Q: What does DFT-PBEsol give for NiZnSn2 in P-3m1?
A: The wavenumber of the lowest-lying optical phonon at the Brillouin zone centre (negative if imaginary) is 121.2 cm^-1.

In experiments on MgO (Fm-3m), the band gap is 7.8 eV (direct).
Q: What does DFT-PBE give for MgO?
A: The calculated minimum direct energy gap is 4.490 eV.

Q: What does DFT-PBEsol give for AuCu3Sn4 in P-6m2?
A: The density of states within about 0.4 eV of the Fermi energy is 0.341 states/eV per atom.

Q: What does PBE+D3 give for Cd2Hg2S3Te in P3m1 (remark: without LO-TO splitting)?
A: The highest-frequency Γ mode without LO–TO splitting is 281 cm^-1.

Experiment gives PbZrO3 (Pm-3m) a C11 of 180 GPa (cubic perovskite, single crystal, paraelectric phase, just above Tc, slightly clamped, Brillouin light scattering) and a C44 of 71.3 GPa (cubic perovskite, single crystal, paraelectric phase, about 151 K above the antiferroelectric transition, Brillouin light scattering).
Q: What does DFT (LDA) give for cubic PbZrO3 in Pm-3m?
A: The G_VRH is 86.10 GPa, the Hill-averaged Young's modulus is 223.1 GPa, the elastic stiffness constant C11 is 356.5 GPa, the elastic stiffness constant C12 is 94.26 GPa and the elastic stiffness constant C44 is 64.56 GPa.

Experiment gives ZrTiO4 (alloy, Pbcn) at ambient pressure a band gap of 3.65 eV (diffuse reflectance at room temperature).
Q: What does DFT-PBE give for ZrTiO4 in P-4m2 (under 8 GPa pressure)?
A: The calculated bandgap energy is 2.5 eV.

Q: What does DFT-PBE give for ZrTi3O8 in C222 (+1.5% biaxial strain parallel to (010))?
A: The atomic volume is 13 Å³ per atom.

Task: estimate the DFT-PBE result for KCrF3 in C2/m (-1.6% biaxial strain in the (001) plane).
Answer: magnetic moment 0.8 μB/atom